## monoclinic Si11C [Pm]
r2SCAN results
V/N: 18.3 A^3/atom

## In2Ga3AlP6 [P3m1]
PBEsol results
V/N: 21.9 A^3/atom

## CuPt-ordered GaAlAs2
GFN1-xTB (tight binding) results
V/N: 22.8 A^3/atom

## antifluorite Mg2Sn
r2SCAN results
V/N: 25.8 A^3/atom
lab value: volume = 25.73 Å³/atom (diffraction)

## orthorhombic Ru2Cl5Br [Amm2], (001) plane strained biaxially by +1.5%
rev-vdW-DF2 results
V/N: 23.4 A^3/atom

## tetragonal magnesium iron boride (MgFe2B2) [I4/mmm]
PET-OMat-S (machine-learned potential) results
remark: not the ground state
V/N: 10.0 A^3/atom

## trigonal magnesium mercury zinc sulfide (MgHgZnS3) [P3m1]
MACE-MPA-0 (machine-learned potential) results
V/N: 23.5 A^3/atom

## monoclinic VW4Ge3Si7 [Cm]
PET-OMat-S (machine-learned potential) results
V/N: 14.0 A^3/atom

## monoclinic CoAs2
r2SCAN results
V/N: 15.3 A^3/atom
lab value: volume = 15.42 Å³/atom (diffraction)

## orthorhombic barium calcium copper oxide (BaCaCu2O4) [Amm2], at 4 GPa
WC results
V/N: 13.9 A^3/atom

## Zr2SnGeO8 [Cmm2]
PBEsol results
V/N: 11.8 A^3/atom

## rhombohedral indium gallium oxide (InGaO3) [R-3], under uniaxial strain of +1.6% in the [0001] direction
SevenNet-0 (machine-learned potential) results
V/N: 11.7 A^3/atom
lab value: unstrained InGaO3 (P63/mmc): volume = 11.42 Å³/atom (diffraction)

## monoclinic tantalum tin selenide (TaSn3Se8) [P2/m], (010) plane strained biaxially by +1%
r²SCAN+D3(BJ) results
V/N: 26.3 A^3/atom

## hexagonal gadolinium iron phosphide (Gd2Fe12P7) [P-6]
PBE+U results
V/N: 12.2 A^3/atom

## CdZnO2 [Pmc21], +1.5% uniaxial strain along [100]
PW91 results
V/N: 14.3 A^3/atom

## hexagonal Na3Sb [P6_3/mmc], under uniaxial strain of +1% in the [1-100] direction
vdW-DF-cx results
V/N: 30.1 A^3/atom
lab value: unstrained Na3Sb (P63/mmc): volume = 29.48 Å³/atom (diffraction)